Within PBE0@PBE, a sheet of BiSbSeTe2 (+4.5% uniaxial strain in its plane, at right angles to a shortest lattice vector, other dimensions held) is found to have a calculated bandgap of 1.35 eV. Within r²SCAN+rVV10, monoclinic ordered Sn0.5Si0.5O2 (C2) (at 4 GPa) is found to have an effective mass of electrons of 0.52 m₀. When GaTe (C2/m) is measured, the formation enthalpy is -78 kJ/mol (298 K, calorimetry). Within revPBE+D3, epsilon-GaTe (P-6m2) is found to have a ΔHf of -0.40 eV per atom. Within GGA-PBEsol, trigonal yttrium scandium indium nitride (YScInN3) (P3m1) is found to have an effective mass of electrons of 0.50 m₀. trigonal In4S2SeTe (P3m1) was studied in MACE-MPA-0+D3(BJ) (machine-learned potential), where its C44 equals 8.99 GPa and its Poisson's ratio (Voigt–Reuss–Hill average) equals 0.256. Experiment gives O2Ti (I41/amd) a = 3.8 Å (anatase, XRD) and a density of 3.84 g/cm³ (anatase, specific gravity). anatase O2Ti (I4_1/amd) was studied in GGA-PBEsol, where its unit-cell edge length a equals 3.773 angstrom, its cell parameter along the c axis equals 9.565 angstrom, its crystal density equals 3.896 g/cc and its average distance from each atom to its closest neighbor equals 1.930 angstrom. When MgB2SnO6 (R-3) is measured, the volume is 9.55 Å³/atom (diffraction). MgB2SnO6 (R-3) was studied in LAK, where its atomic volume equals 9.7 Å3/atom. Within PET-OMAD-S (machine-learned potential), a 2D form of niobium selenide (NbSe2) (+2% uniaxial strain along a shortest lattice vector) is found to have a strain energy Es of 2.338 meV/atom and an in-plane uniaxial stress (+ tensile, − compressive) of 1.087 N/m. Within AM05, trigonal tin zirconium germanide (Sn4ZrGe3) (P3m1) (remark: doubtful: the gap is so narrow that the bands may be crossed or inverted) is found to have a calculated minimum direct band gap of 0.117 eV. Within PBE+D3(BJ), trigonal AlB2P3 (P3m1) is found to have an electronic DOS in a window of about ±0.4 eV centered on the Fermi energy of 0.303 states/eV per atom. When BaO3Ti (R3m) is measured, the volume is 12.84 Å³/atom (diffraction). rhombohedral BaO3Ti was studied in GGA-PBEsol, where its atomic volume equals 12.8 Å3/atom. trigonal AlB2InN4 (P3m1) was studied in GGA-PBE, where its atomic volume equals 9.4 Å3/atom. Within GGA-PBE, rhombohedral Mn-Au compound MnAu (R-3m) (remark: not the ground state; doubtful) is found to have an electronic DOS in a window of about ±0.2 eV centered on the Fermi energy of 0.310 states/eV per atom and a spin polarisation in the vicinity of the Fermi level of 0.26 %. Within PET-OMAD-S (machine-learned potential), tetragonal Pb3S2Se (I4/mmm) (+0.5% uniaxial strain along [001]) is found to have a strain energy Es of 0.262 meV/atom and a uniaxial stress (+ tensile, − compressive) of 0.625 GPa. Hf3MoNb2N6 (P-3m1) was studied in GGA-PBEsol, where its ΔHf equals -1.41 eV per atom. tetragonal ordered Sn0.5Ge0.5Se (P4mm) was studied in rev-vdW-DF2, where its ΔHf equals -0.18 eV per atom.